We ran HSE06 on P substituting for Se (6-fold site) in Ca6ZrSe8 (I4/mmm) (1 in 16) and found that its computed largest E_g near the Fermi energy is 2.196 eV and its computed highest occupied to lowest unoccupied eigenvalue gap is 0.000 eV.
When a neutral missing S atom (V_{S}) (site 1 of 4) in ordered Cd₀.₂₅Zn₀.₇₅S (R3m, #160) (32-atom host supercell) is calculated with vdW-DF3-opt2, the computed largest E_g near the Fermi energy is 1.486 eV and the computed highest occupied to lowest unoccupied eigenvalue gap is 1.486 eV. In the lab, Cd0.25Zn0.75S (alloy, P63mc) shows a band gap of 3.2 eV (film, optical absorption).